Calculated properties

compound & space group & system & functional & remark & top zone-centre optical mode [cm-1] & observed \\
\hline
zinc blende GaN & - & - & PBEsol+D3(BJ) & without LO-TO splitting & 550 & highest zone-centre phonon = 552 cm⁻¹ \\
V$_2$WMo & #225 & P = 3 GPa & HSEsol & without LO-TO splitting & 314 & - \\
WC-type MoN & #187 & - & DFT (PBEsol) & without LO-TO splitting & 508 & - \\
Sr4AsP11 & P1 & - & DFT (PBEsol) & without LO-TO splitting & 468 & - \\